Computed values

Within r2SCAN, HfTi2C3 (P-3m1) (at 10 GPa) is found to have a density of states within about 0.4 eV of the Fermi level of 0.118 states/eV per atom.
Within HSE06, MgPb2S3 (Immm) is found to have a theoretical band gap of 1.2 eV.
Within HSE06+D3(BJ), Bi3S3O2 (I4/mmm) is found to have a formation energy of -0.8 eV per atom.
Within r2SCAN, LaCd (R-3m) is found to have a lattice constant a of 5.556 Å, a lattice constant c of 6.801 Å, a density of 6.885 g/cm³, a mean distance to the nearest neighbour of 3.401 Å and a mean distance from La to its 8 nearest neighbours of 3.402 Å.
VSCl (C2/m) was studied in r2SCAN+D3(BJ) (remark: doubtful), where its shear modulus (Hill average) equals 20.33 GPa, its Young's modulus (Hill average) equals 51.23 GPa and its Poisson's ratio (Hill average) equals 0.260.
Pt3Ni2In (P4/mmm) was studied in HSE06 (remark: doubtful), where its shear modulus (Hill average) equals 55.57 GPa, its Young's modulus (Hill average) equals 151.5 GPa, its elastic constant C11 equals 325.8 GPa, its elastic constant C12 equals 90.70 GPa, its elastic constant C13 equals 144.0 GPa and its elastic constant C33 equals 247.8 GPa.
Within r2SCAN, Rb2CdBr4 (I4/mmm) is found to have a volume of 37 Å³ per atom.
In experiments on unstrained TaPd2 (Immm), the volume is 15.36 Å³/atom (diffraction). TaPd2 (Immm) (-0.75% strain applied along the [001] axis) was studied in HSE06, where its volume equals 15 Å³ per atom.
Within optPBE-vdW, CaInAlF6 (P312) is found to have a volume of 17 Å³ per atom.
Within HISS, Fe3In (Pm-3m) is found to have a lowest optical phonon at the zone centre (negative if imaginary) of 134.7 cm⁻¹.
In2SnTe3S2 (P1) was studied in PET-OMAD-S (machine-learned potential), where its formation energy equals -0.2 eV per atom.
LaNiON (Pmmm) was studied in PET-OMat-S (machine-learned potential), where its volume equals 14 Å³ per atom.
Hf2RuN (Immm) was studied in LDA, where its volume equals 15 Å³ per atom.
Sc4HfTiIr6 (C2/m) was studied in HSE06, where its formation energy equals -1.1 eV per atom.
Within r2SCAN, NaSr2AcTe2Se2 (P2/m) (+1% strain applied along the [010] axis) is found to have a longest distance from Se to its first shell of neighbours of 3.378 Å and a mean transverse strain of -0.247 %.
Co4Al3Si (P4/mmm) was studied in PBEsol+DMFT, where its largest lasting moment of a d shell in the paramagnet equals 0.250 μB, its largest instantaneous moment of a d shell equals 1.325 μB and its mass enhancement of the quasiparticles equals 1.507.
Within SevenNet-l3i5 (machine-learned potential), Cr2InB2 (Cmmm) (+1.5% uniaxial strain along [010]) is found to have a lowest optical phonon at the zone centre (negative if imaginary) of 75.15 cm⁻¹.
Cs2K2GaI5 (C2) was studied in r2SCAN0, where its theoretical band gap equals 4.8 eV.
Within PBEsol, Mo2Si3C5 (R3m) (-1% uniaxial strain along [0001]) (remark: without LO-TO splitting) is found to have a highest zone-center phonon frequency of 801 cm⁻¹.
BaMg2Cu2 (I4/mmm) was studied in PET-OMat-S (machine-learned potential), where its lowest optical phonon at the zone centre (negative if imaginary) equals 90.76 cm⁻¹.
Within PBEsol, Ra3CaO4 (Cmmm) (remark: without LO-TO splitting) is found to have a highest zone-center phonon frequency of 419 cm⁻¹.
Within PBEsol, MoRu2Cu (I4/mmm) is found to have a resistivity times mean free path, ρλ (mean over directions) of 6.486 10⁻¹⁶ Ω m², a resistivity times mean free path, ρλ (in the basal plane) of 6.782 10⁻¹⁶ Ω m², a resistivity times mean free path, ρλ (along c) of 5.966 10⁻¹⁶ Ω m², a Poisson's ratio (Hill average) of 0.345, a longitudinal speed of sound in a polycrystal of 6.051 km/s and a transverse speed of sound in a polycrystal of 2.941 km/s.
Experiment gives unstrained NiSi (Pnma) a volume of 12.09 Å³/atom (diffraction). Within HSEsol, B20 NiSi (biaxially strained by -3% in the (001) plane) is found to have a volume of 11 Å³ per atom.
Cs2RbKCl2F2 (P2/m) was studied in r2SCAN, where its mean electronic relative permittivity equals 2.179 and its long-wavelength refractive index (mean over directions) equals 1.476.